Calculated properties

Within r2SCAN+U, TcNi4Mg12LiO18(0 0 1) surface (space group P4/nmm, #129) (on: cation) is found to have an E_ads(CO) on a metal or metalloid ion of -0.49 eV, an E_ads(H2O) on a metal or metalloid ion of -0.70 eV and an E_ads(CO) − E_ads(H2O) on a metal or metalloid ion of 0.22 eV.
Cr3SnC6SbTe2 (space group P3m1) was studied in SCAN, where its magnetic moment per atom equals 0.00 Bohr magnetons per atom.
Within r2SCAN, TaInMg2O6 (space group R3, #146) is found to have a D_calc of 6.50 g/cm³ and a cohesion energy of 5.82 eV/atom.
NiLaSi2(1 3 1) surface (space group Cmcm, #63) (without spin polarization) was studied in LDA, where its WF equals 3.81 eV.
AlNi5Ge (space group P4/mmm, #123) was studied in r2SCAN (remark: the magnetic order is undecided), where its magnetic moment per atom equals 0.00 Bohr magnetons per atom.
Within the study of a defect in DD-RSH-CAM (in r2SCAN+rVV10's lattice), Mg_Li in Sn2HgLi2F12 (space group R-3, #148) is found to have a DD-RSH-CAM donor transition level below the conduction band minimum of 0.29 eV and a distance of the deepest charge transition level from the closer band edge, calculated with DD-RSH-CAM of 0.29 eV.
Within r2SCAN+rVV10, LiNa4F5 (space group I4/m, #87) is found to have a magnetic moment per atom of 0.00 Bohr magnetons per atom.
Within r2SCAN, SrB2Se4 (space group P21/c, #14) is found to have a theoretical electronic band gap of 2.55 eV.
Within r2SCAN+rVV10, VCuK2Te4(0 1 2) surface (space group Fddd, #70) is found to have a γ_surf of 0.24 J m-2.
Within HSE06, tetradymite (Bi2Te2S) (space group R-3m, #166) is found to have a theoretical minimum direct band gap of 0.66 eV and a theoretical band gap with SOC of 0.31 eV. Measurements on Bi2Te2S (R-3m) find a band gap of 0.22 eV (polycrystal, from the Seebeck coefficient against temperature).
Within r2SCAN+U, Cu3Ga2IrO6 (space group C2/m) is found to have a bulk modulus K of 176 GPa.
Mo4Ni3O15 (space group P-1, #2) was studied in r2SCAN+U+rVV10, where its E_form equals -1.73 eV/atom.